Simulation summary

## NiAs-type platinum monobismuthide
LDA results
mean atomic volume: 22.3 Å³ per atom
experimental value: volume 22.13 Å³/atom (diffraction)

## dinickel orthosilicate (space group #227), biaxial ε_∥ = +1.5%, (111) plane
PET-OMat-S (machine-learned potential) results
mean atomic volume: 9.7 Å³ per atom
experimental value: unstrained Ni2SiO4 (Fd-3m): volume 9.30 Å³/atom (293 K, diffraction)

## CsRb2P (space group #225)
HSE06 results
mean atomic volume: 37.8 Å³ per atom

## LaCaSi4 (space group #191)
LDA results
mean atomic volume: 19.8 Å³ per atom

## hexagonal zinc monoselenide, at 3 GPa
PBEsol results
mean atomic volume: 21.5 Å³ per atom
experimental value: ZnSe (P63mc) at ambient pressure: volume 22.39 Å³/atom (diffraction)

## Pd2In3 (space group #164), biaxial ε_∥ = -1.6%, (0001) plane
HSE06 results
mean atomic volume: 19.7 Å³ per atom

## Pd2InF8 (space group #12), under uniaxial strain of -0.5% in the [010] direction
PET-MAD-S 1.6 (machine-learned potential) results
mean atomic volume: 13.6 Å³ per atom

## Os2S5 (space group #12)
TM results
mean atomic volume: 19.6 Å³ per atom

## TaMoSe2Te2 (space group P3m1)
r²SCAN+rVV10 results
mean atomic volume: 24.0 Å³ per atom

## Al4PAsSb2 (space group #156)
r2SCAN results
mean atomic volume: 25.4 Å³ per atom

## NaTlAu2Te2 (space group #164)
WC results
mean atomic volume: 27.3 Å³ per atom

## PdCu2 (space group #12)
MACE-MPA-0 (machine-learned potential) results
mean atomic volume: 13.2 Å³ per atom

## In2AlGaN3As (space group Pm)
HSE06 results
mean atomic volume: 15.5 Å³ per atom

## LaRhAs (space group I41md), -0.75% biaxial strain in the (001) plane
PBEsol results
mean atomic volume: 21.2 Å³ per atom
experimental value: unstrained LaRhAs (I41md): volume 21.84 Å³/atom (diffraction)

## TiSn3S6Se2 (space group #166)
r2SCAN results
mean atomic volume: 23.8 Å³ per atom

## In2AlGaTe4 (space group #8)
PBEsol results
mean atomic volume: 29.3 Å³ per atom

## Zr2P2O (space group C2/m), -1% biaxial strain in the (100) plane
PET-MAD-S 1.6 (machine-learned potential) results
mean atomic volume: 18.6 Å³ per atom

## ZrTiSi2 (space group Pmc21)
PBEsol results
mean atomic volume: 16.0 Å³ per atom

## GaAl3As3Sb (space group #25)
MS1 results
remark: doubtful: the cell isn't fully relaxed
mean atomic volume: 24.8 Å³ per atom

## discandium trisulfide (space group #71)
LDA results
mean atomic volume: 20.0 Å³ per atom

## MgZn2CdTe2Se2 (space group #6)
r2SCAN results
mean atomic volume: 28.2 Å³ per atom

## scheelite-type scandium orthovanadate, biaxial ε_∥ = +0.75%, (001) plane
WC results
mean atomic volume: 10.4 Å³ per atom
experimental value: unstrained ScVO4 (I41/amd): volume 11.79 Å³/atom (296 K, diffraction)

## AgCu2VSe4 (space group #111)
mBEEF results
mean atomic volume: 24.1 Å³ per atom

## CaAg3Ga (space group #107)
r2SCAN results
mean atomic volume: 21.0 Å³ per atom

## VAu4 (space group #12)
PET-OMat-S (machine-learned potential) results
mean atomic volume: 17.1 Å³ per atom

## SrAuAg (space group #2)
PBEsol results
mean atomic volume: 24.1 Å³ per atom

## Ti2Ga (space group #63)
PBEsol results
mean atomic volume: 15.7 Å³ per atom
experimental value: Ti2Ga (P63/mmc): volume 16.15 Å³/atom (diffraction)

## BaTlSe6I (space group #187)
r²SCAN+rVV10 results
mean atomic volume: 35.3 Å³ per atom

## Pb2Sn2S3Se (space group #166), under uniaxial strain of -1.5% in the [0001] direction
r2SCAN results
mean atomic volume: 26.2 Å³ per atom

## antifluorite rubidium(I) oxide (space group #225)
r2SCAN results
mean atomic volume: 25.7 Å³ per atom
experimental value: volume 25.52 Å³/atom (diffraction)

## CaAuCuSi2 (space group I-4m2)
MACE-MPA-0 (machine-learned potential) results
mean atomic volume: 17.9 Å³ per atom

## InAl3Sb4 (space group P-43m)
LDA results
mean atomic volume: 30.0 Å³ per atom